DFT results

21R-SiC by r2SCAN0 -> computed widest gap near the Fermi level 3.716 eV, computed gap between filled and empty levels 3.716 eV [lab value: band gap = 2.86 eV (21R, exciton energy gap, at 4.2 or 6 K)]
ordered In0.25Al0.75N (R3m, No. 160), Cd at the Al position (Cd_Al) (site 1 of 3), site fraction 1/12 by MS2 (remark: doubtful: the moment doesn't fit the electron count, so bands are partly filled on this k-mesh) -> computed widest gap near the Fermi level 1.056 eV, computed gap between filled and empty levels 0.000 eV
NiAsO2 (P1), neutral Ni vacancy (next to 3 As and 2 O), 32-atom cell by HSEsol (remark: not the ground state) -> computed widest gap near the Fermi level 0.718 eV, computed gap between filled and empty levels 0.718 eV, net spin moment of the cell 8 μB, largest spin moment on one atom 1.688 μB
Rb2SeF4Br2 (I4/mmm, No. 139), neutral Se vacancy (V_Se), 36 atoms per supercell by r2SCAN+D3(BJ)-ATM -> computed widest gap near the Fermi level 1.648 eV, computed gap between filled and empty levels 1.648 eV
ordered In0.6Ga0.4As (C2, No. 5), Te at the As position (Te_As) (site 2 of 3), site fraction 1/15 by HSE06 -> computed widest gap near the Fermi level 0.503 eV, computed gap between filled and empty levels 0.000 eV
wolframite-type ScNbO4, S at the O position (S_O) (next to 1 Nb and 2 Sc), site fraction 1/16 by B3PW91 -> computed widest gap near the Fermi level 4.100 eV, computed gap between filled and empty levels 4.100 eV [lab value: undoped ScNbO4 (monoclinic wolframite-type, P2/c): band gap = 4.8 eV (powder, UV-vis diffuse reflectance)]
AgTaO3 (R-3c, No. 167), Nb at the Ta position (Nb_Ta), site fraction 1/8 by TPSS -> computed widest gap near the Fermi level 1.729 eV, computed gap between filled and empty levels 1.729 eV
ordered Cd0.5Zn0.5Se0.75Te0.25 (Pm, No. 6), neutral antisite Cd on the Te sublattice (Cd_Te) (next to 1 Cd and 3 Zn), 32 atoms per supercell by HSE06 -> computed widest gap near the Fermi level 0.459 eV, computed gap between filled and empty levels 0.459 eV